First-principles data

Task: estimate the LDA result for CSi₂ (I4/mmm).
Answer: atomic volume 15.6 Å³ per atom

Task: estimate the SevenNet-l3i5 (machine-learned potential) result for SiGe (P6₃/mmc).
Answer: atomic volume 18.0 Å³ per atom

Task: estimate the PBE+D3(BJ) result for HfTiPtSe6 (P3m1).
Answer: atomic volume 21.9 Å³ per atom

Q: What does MACE-MPA-0 (machine-learned potential) give for PtFe₇ (Im3̄m)?
A: The atomic volume is 12.5 Å³ per atom.

Task: estimate the PBE result for Cd₄YPO₄ (P4/mmm).
Answer: atomic volume 16.9 Å³ per atom

Task: estimate the PBE result for AgNbSr₂O₆ (Fm3̄m).
Answer: atomic volume 13.8 Å³ per atom

Q: What does PBEsol give for Cu₃Se₂Te (P3m1)?
A: The atomic volume is 20.3 Å³ per atom.

Task: estimate the rev-vdW-DF2 result for NiGa2S4 (C2/m) (+0.5% uniaxial strain along [010]).
Answer: atomic volume 19.5 Å³ per atom

Task: estimate the PBE result for GaSc₂YN₄ (R3m).
Answer: atomic volume 11.8 Å³ per atom

Task: estimate the PBE+D3 result for Al4Se3S (P3m1).
Answer: atomic volume 24.4 Å³ per atom

Q: What does PBE+U give for Mg2CoMnO5 (Ima2)?
A: The atomic volume is 10.6 Å³ per atom.

Q: What does PBE give for Cd₄SeTe₃ (R3m)?
A: The atomic volume is 34.7 Å³ per atom.

Task: estimate the PBE result for wurtzite ZnS (P63mc).
Answer: atomic volume 20.2 Å³ per atom
As measured, ZnS (P63mc) has a volume of 19.81 Å³/atom (diffraction).

Q: What does r2SCAN+D3(BJ) give for TiZr₂SSe₅ (Cm)?
A: The atomic volume is 23.9 Å³ per atom.

Task: estimate the SevenNet-l3i5 (machine-learned potential) result for CuTi (R3̄m).
Answer: atomic volume 14.9 Å³ per atom
As measured, CuTi (P4/mmm) has a volume of 14.08 Å³/atom (diffraction).

Task: estimate the MACE-MPA-0 (machine-learned potential) result for Al₃In₃Au₂Co₂ (Pm) ((001) in-plane biaxial strain of +2.4%).
Answer: atomic volume 18.3 Å³ per atom

Task: estimate the PET-OMAD-S (machine-learned potential) result for Si2GeO6 (C2) (-0.75% uniaxial strain along [100]).
Answer: atomic volume 13.0 Å³ per atom

Q: What does PBE give for Ru₂NbTa (P4/mmm)?
A: The atomic volume is 16.1 Å³ per atom.

Q: What does PET-OMat-S (machine-learned potential) give for Ba2TiSnO6 (Pmm2) (+0.5% biaxial strain in the (010) plane)?
A: The atomic volume is 14.2 Å³ per atom.

Task: estimate the PBEsol result for KSrZrNbO6 (P4/nmm).
Answer: atomic volume 13.5 Å³ per atom

Task: estimate the rev-vdW-DF2 result for Ga₂NP (P6̄m2).
Answer: atomic volume 18.0 Å³ per atom

Q: What does LDA give for VSi (Cmmm)?
A: The atomic volume is 12.3 Å³ per atom.

Q: What does PET-MAD-S 1.6 (machine-learned potential) give for NbTa₃O₁₀ (Pm)?
A: The atomic volume is 13.8 Å³ per atom.

Task: estimate the PBE result for NiMo₁₂Si₃ (Pmmm).
Answer: atomic volume 14.7 Å³ per atom